Be₃Cd₃SSe₅ (No. 156), biaxially strained by -1.5% in the (0001) plane; PBEsol+D3; calculated band gap 0.85 eV
ordered Sn₀.₅Ge₀.₅O₂ (No. 65), at a pressure of 7.5 GPa; rev-vdW-DF2; calculated band gap 0.76 eV
VScI₆ (No. 162); HSE06 hybrid DFT; calculated band gap 0.00 eV
Hf₃SnO₈ (No. 156); r2SCAN meta-GGA; calculated band gap 4.47 eV
ZnSnO₂ (No. 99), at a pressure of 1.5 GPa; HSEsol; calculated band gap 1.91 eV
ordered Al₀.₇₅Ga₀.₂₅P (No. 215); GW (G0W0 from PBE); calculated band gap 2.27 eV
Sr4As2O (I4/mmm), +1.5% uniaxial strain along [110]; HSE06@PBE; calculated band gap 1.90 eV
γ-indium monoselenide (No. 160); HSE06@PBE; calculated band gap 0.85 eV [measured: band gap 1.26 eV (γ, single crystal, 300 K, direct)]
ZnCdCl₂Br₂ (No. 8); HSE06@PBE; calculated band gap 4.26 eV
Ag2PbO2 (C2/c); DFT (PBE); calculated band gap 1.35 eV
Sn₃HfS₈, isolated sheet; HSE06@PBE; calculated band gap 1.69 eV
TiZrBa₂O₆ (No. 25); PBE0; calculated band gap 4.41 eV [measured: TiZrBa2O6 (alloy, Pm-3m): band gap 3.3 eV (diffuse reflectance)]
BaSi₆ (No. 63); r2SCAN+D3(BJ); calculated band gap 0.00 eV
GaSc3O6 (R3); PBE0; calculated band gap 6.88 eV
AlCuNb₂ (No. 47); DFT-LDA; calculated band gap 0.00 eV
AlTlNi₆N₂ (No. 123), biaxially strained by +0.75% in the (001) plane; DFT (PBEsol); calculated band gap 0.00 eV
InSbSTe₂, isolated sheet; DFT-LDA; calculated band gap 0.40 eV
GaInAl₂O₆ (No. 164), biaxially strained by -0.8% in the (0001) plane; HSE06@PBE; calculated band gap 4.19 eV
MgZnSn2O6 (R3), -1.5% biaxial strain in the (0001) plane; r2SCAN+D3(BJ); calculated band gap 2.79 eV
barium chloride (No. 62); HSE06@PBE; calculated band gap 6.33 eV
PbSi₃C₄ (No. 156); HSEsol; calculated band gap 1.20 eV
Ru₂TaTi (No. 225); SCAN; calculated band gap 0.00 eV
AlGaCu (No. 69); DFT (PBEsol); calculated band gap 0.00 eV
Sc₂HgS₄ (No. 111), using the HgGa₂S₄ cell parameters; HSEsol; calculated band gap 1.94 eV